Computed values

| compound | space group | system | lab value | method | result |
|---|---|---|---|---|---|
| β-Hg2MoO4 | P21/c | +2.4% uniaxial strain along [001] | - | DFT (LDA) | calculated E_gap 1.8 eV |
| dhcp Al | - | biaxial ε∥ = +2%, (0001) plane | - | PW91 | electronic density of states near the Fermi level (within about 0.2 eV) 0.425 states/eV per atom; average vF 12.75 10⁵ m/s |
| H2O | I41/amd | - | a = 4.678, c = 6.803 Å (diffraction), density = 1.5 g/cm³ (ice VIII, 98 K, quenched, metastable at 1 atm, X-ray diffraction) | r²SCAN+D3(BJ) | a 4.613 Å; c 6.666 Å; density ρ 1.687 g cm⁻³; mean NN distance 0.983 Å; shortest interatomic distance involving H 0.983 Å |
| SnS2 | - | atomically thin sheet | - | hybrid DFT (HSE06) | calculated E_gap 2.5 eV |